First-principles data

At the r2SCAN+D3(BJ)-ATM+SOC level, rhombohedral Sr2Cu3Sn (R-3m, no. 166) shows a mean density of states in a window of roughly ±0.2 eV centred on E_F of 0.459 states/eV per atom.
At the HSE06 hybrid DFT level, CdZn3S3Se (Pmm2) shows a calculated bandgap energy of 2.59 eV.
According to vdW-DF-cx, kesterite Cu2ZnSnS4 (-1.5% [001] uniaxial strain) has an average volume per atom of 20.1 Å³ per atom. Measurements on unstrained Cu2ZnSnS4 (I-4) find a volume of 20.02 Å³/atom (293 K, diffraction).
According to PET-OMAD-S (machine-learned potential), tetragonal InPO4 (I4_1/amd, no. 141) has an average volume per atom of 11.1 Å³ per atom. In the lab, InPO4 (Cmcm) shows a volume of 11.75 Å³/atom (diffraction).
At the GAM level, rhombohedral Rb2AuBr (R-3m, no. 166) shows a m_e* of 0.39 m_0.
According to GGA-PBEsol, monoclinic AgPb2Br5 (C2/c, no. 15) (P = 1.5 GPa) has a lowest q = 0 optical phonon frequency ν_opt (minus sign if imaginary) of 19.77 cm⁻¹, an average high-frequency dielectric constant of 6.829 and a long-wavelength index of refraction (isotropic average) of 2.613.
At the mBEEF level, tetragonal LaAuO (P4/nmm, no. 129) shows a m_e* of 0.26 m_0.
According to HSE12s, tetragonal Ti2TaBi (P4/mmm, no. 123) has a lowest q = 0 optical phonon frequency ν_opt (minus sign if imaginary) of 104.4 cm⁻¹.
At the GGA-PBEsol level, orthorhombic CoIrGe2 (Pmn2_1, no. 31) (-2% [010] uniaxial strain) shows an average volume per atom of 14.2 Å³ per atom.
At the HSE06 hybrid DFT level, orthorhombic La2Cu (Pnnm, no. 58) (remark: doubtful: it relaxed to a cell whose proportions differ from the given one's by over 8%) shows a mean density of states in a window of roughly ±0.4 eV centred on E_F of 1.139 states/eV per atom and a maximum zone-centre vibrational frequency of the computational cell of 158.4 cm⁻¹.
At the rVV10 level, trigonal Sn2SiS2Se4 (P3m1, no. 156) (in the Sn2GeS2Se4 lattice) (remark: without LO-TO splitting) shows a highest Γ-point phonon frequency of 396 cm⁻¹.
According to mBEEF, cubic Rb2MgCdF6 (Fm-3m, no. 225) (remark: doubtful) has an orientationally averaged effective hole mass (harmonic average) of 2.813 m_0.